[rev-vdW-DF2] K2CuAgHf2S6 (space group Amm2, orthorhombic): calculated energy gap = 0.84 eV
[r²SCAN] C4H10Cl2N6O4Zn (space group P2_1/c, monoclinic), at 8 GPa: atomic volume = 8.4 Å³ per atom [measured: C4H10Cl2N6O4Zn (P21/c) at ambient pressure: volume = 10.23 Å³/atom (diffraction)]